DFT results

Hf2KLaSe6 (P4/mmm)
functional: SevenNet-l3i5 (machine-learned potential)
modulus of rigidity (Hill average): 22.47 GPa
Hill-averaged Young's modulus: 60.40 GPa
C11: 117.4 GPa
C12: 30.34 GPa
C13: 39.16 GPa
C33: 130.1 GPa

CdZnO2 (P3m1), +1.5% biaxial strain in the (10-10) plane
functional: PBEsol
volume: 14.1 A^3/atom

ordered Bi2S0.5Se2.5, 2D sheet
functional: rVV10
electron affinity: 5.15 eV

CuN2RbTi (P-4m2), ε = +1.5% along [001], all other strain components zero
functional: PBEsol
calculated Eg (direct): 1.206 eV

perite BiClO2Pb, (100) biaxial strain, ε = -3%
functional: PBE
volume: 20.0 A^3/atom
experimental value: unstrained BiClO2Pb (Cmcm): volume = 19.49 Å³/atom (diffraction)

BaBiFeSe6Sr (F-43m)
functional: MACE-MPA-0 (machine-learned potential)
volume: 28.9 A^3/atom

ordered GaP0.25As0.75 (Amm2), using the Al4PAs3 cell parameters
functional: PBEsol
mean nearest-neighbor separation: 2.413 Å
average Ga-site bond length (4 nearest neighbors): 2.435 Å

MoS2 (molybdenum(IV) sulfide), 2D sheet, strained -2.4% along both in-plane axes
functional: RPBE
remark: without LO-TO splitting
highest Γ-point phonon frequency: 461 1/cm